Ru3PtGeSi3 (P4mm, #99) / DFT (r2SCAN) / a 2.996 Å / c lattice constant 11.72 Å / density ρ 10.34 g cm⁻³ / ⟨d_NN⟩ 2.543 Å / shortest interatomic distance d_min 2.510 Å
Ti10Ge7 (P-31m, #162) / DFT (r2SCAN) / a 7.674 Å / c lattice constant 5.307 Å
Mg2SiO4 (P-3m1), Ir substituting for Mg (site 1 of 2), 1 in 12 / DFT (r2SCAN) / a 5.965 Å / c lattice constant 4.767 Å / mean dopant-site bond length (CN = 6) 2.261 Å / change in average atomic volume 1.202 %
Hf2S (P63/mmc), Sr substituting for Hf, 1 in 16 / DFT (r2SCAN) / a 3.413 Å / c lattice constant 11.91 Å / mean dopant-site bond length (CN = 3) 2.793 Å / change in average atomic volume 3.351 %
YCu2O4 (I41/a, #88) / DFT (r2SCAN) / a 5.638 Å / c lattice constant 9.570 Å / density ρ 6.113 g cm⁻³ / ⟨d_NN⟩ 1.949 Å / average distance d_avg from Y to the 8 nearest atoms 2.375 Å
InGaAl2P4 (Pmm2, #25), silicon-on-gallium substitution (SiGa), 1 out of 4 / DFT (r2SCAN) / a 3.941 Å / unit-cell parameter b 7.868 Å / c lattice constant 5.542 Å / mean dopant-site bond length (CN = 4) 2.291 Å / change in average atomic volume -0.772 %
PrZnSbO (P4/nmm, #129) / DFT-PBEsol / a 4.080 Å / c lattice constant 9.454 Å [expt.: a = 4.188 Å (293 K, Guinier powder X-ray diffraction)]
NaMnCl3 (R-3) / DFT (r2SCAN) / a 6.576 Å / c lattice constant 18.59 Å [expt.: a = 6.591, c = 18.627 Å (ilmenite type, single crystal, single-crystal X-ray diffraction)]